Formula  Space group  System  measured  Theory  Remark  Result
monoclinic C<sub>16</sub>H<sub>6</sub>N<sub>4</sub>O<sub>4</sub>  P2<sub>1</sub>  pressurized to 4.5 GPa  C16H6N4O4 (P21) at ambient pressure: volume = 10.83 Å³/atom (100 K, diffraction)  rVV10  doubtful: the cell isn't fully relaxed  volume 9 Å³ per atom
cubic Rb<sub>2</sub>MnFeC<sub>6</sub>N<sub>6</sub>  Fm-3m  lattice fixed to that of Cs<sub>2</sub>MnFeC<sub>6</sub>N<sub>6</sub>  -  HSE06 hybrid DFT  doubtful: a control may not isolate what it is meant to, or may not be quite as described  magnetic moment 0.1 μB per atom
hexagonal SrPtO<sub>3</sub>  P6<sub>3</sub>/mmc  -  -  DFT (PBEsol)  -  formation energy -1.5 eV per atom
monoclinic C<sub>2</sub>N<sub>4</sub>O<sub>4</sub>Te<sub>3</sub>  C2/c  [100] axis strained by +3%, remaining dimensions unchanged  -  HSEsol  -  calculated smallest direct gap 1.319 eV